DFT results

tetragonal Ca2SeTe (space group P4/mmm), As incorporated on the Se sublattice, with 10% arsenic; PBEsol (remark: doubtful: differences from other cells or methods may come from unequal k-meshes, smearings or other settings); largest spin moment on one atom: 0.120 μB
bandylite (H4CuBO4Cl); TASK; largest spin moment on one atom: 0.733 μB
triclinic V5O12 (space group P1); r²SCAN+rVV10; largest spin moment on one atom: 0.673 μB
hexagonal Mo3VS6Se2 (space group P-6m2); optB88-vdW+U; largest spin moment on one atom: 1.168 μB
YAsS (space group Pnma), P substituting for S, 1 in 16; r²SCAN; largest spin moment on one atom: 0.457 μB
cubic Rb2ReCl6 (space group Fm-3m); PBEsol (remark: not the ground state); largest spin moment on one atom: 1.916 μB
epsilon-MoO3, Fe incorporated on the Mo sublattice, 1 of 8 replaced; r²SCAN+rVV10; largest spin moment on one atom: 3.872 μB
monoclinic CoC14N2H18O5 (space group Pm); PBEsol+SOC; largest spin moment on one atom: 2.556 μB; largest orbital moment on one atom, in size: 0.015 μB
trigonal CoAl2F9 (space group P-3m1); HSE06; largest spin moment on one atom: 3.370 μB
trigonal Sn2NiF6 (space group P-3), (10-10) face, 20.3 Å thick layer; r²SCAN+rVV10; largest spin moment on one atom: 1.757 μB
tetragonal CrPO5 (space group P4/n), atomically thin sheet, 2-layer slab; LDA; largest spin moment on one atom: 0.708 μB
cubic CaMnF6 (space group Fm-3m), (001) face, 12.1 Å thick layer; PBEsol+U; largest spin moment on one atom: 2.852 μB
monoclinic Sc2GeO5 (space group C2/c), neutral Sc vacancy (site 3 of 3), simulation box of 48 atoms; r²SCAN; largest spin moment on one atom: 0.766 μB
ScBi2AlO6 (space group P21/c), Si substituting for Bi, 1 in 8; PBEsol (remark: doubtful: differences from other cells or methods may come from unequal k-meshes, smearings or other settings); largest spin moment on one atom: 0.173 μB
monoclinic Sr6Sn2O (space group P2_1/c), neutral Sr vacancy (site 2 of 3), simulation box of 36 atoms; PBEsol; largest spin moment on one atom: 0.027 μB
monoclinic KMnF4 (space group P2_1/c), (010) face, 11.5 Å thick layer; PBEsol; largest spin moment on one atom: 3.321 μB
triclinic Mg15ReP8N24 (space group P1); LDA; largest spin moment on one atom: 1.941 μB
rhombohedral Na2MgCoF6 (space group R3); rVV10+U; largest spin moment on one atom: 2.839 μB
trigonal AcMoGeO6 (space group P312); HSE06; largest spin moment on one atom: 0.839 μB
orthorhombic WTi2VO8 (space group Cmmm), neutral W-on-Ti antisite defect, simulation box of 24 atoms; r²SCAN (remark: not the ground state); largest spin moment on one atom: 1.879 μB
Gd3InO6 (space group Cmc21); PBEsol; largest spin moment on one atom: 6.866 μB
monoclinic GdNbO4, (110) face, 14.4 Å thick layer; r²SCAN; largest spin moment on one atom: 6.935 μB
trigonal Rb2OsF6 (space group P-3m1); r²SCAN+rVV10; largest spin moment on one atom: 1.196 μB
hexagonal Ni2Mo3O8 (space group P6_3mc); r²SCAN-L; largest spin moment on one atom: 1.611 μB [experiment: ordered moment = 1.1 μB (hexagonal, polar honeycomb M2Mo3O8 type, single crystal, for Ni, 2 K, single-crystal neutron diffraction)]
orthorhombic LaTaO4, Mo incorporated on the La sublattice, 1 of 4 replaced; HSE06 (remark: doubtful: differences from other cells or methods may come from unequal k-meshes, smearings or other settings); largest spin moment on one atom: 1.870 μB
tetragonal DyVO4 (space group I4_1/amd); PBEsol; largest spin moment on one atom: 4.873 μB [experiment: ordered moment = 9 μB (for Dy, 1.85 K)]
rhombohedral Fe2CoNi (space group R3m), (11-20) face, 7.4 Å thick layer; r²SCAN; largest spin moment on one atom: 3.202 μB
trigonal Ru4Ir5Co3 (space group P3m1); r²SCAN; largest spin moment on one atom: 1.961 μB
Cu2Te2O5Cl2 (space group P-4); BEEF-vdW (remark: not the ground state); largest spin moment on one atom: 0.572 μB [experiment: ordered moment = 0.67 μB (single crystal, for Cu, 1.5 K, single-crystal neutron diffraction)]
cubic Nb16FeCo15Si16 (space group I-43m); GAM (remark: doubtful); largest spin moment on one atom: 0.169 μB
tetragonal FeIn2O4 (space group I4_1/amd); HISS; largest spin moment on one atom: 3.552 μB
trigonal Ba3Se2Po (space group P-3m1), neutral interstitial H atom, simulation box of 24 atoms; HSE06+SOC (remark: doubtful: differences from other cells or methods may come from unequal k-meshes, smearings or other settings); largest spin moment on one atom: 0.096 μB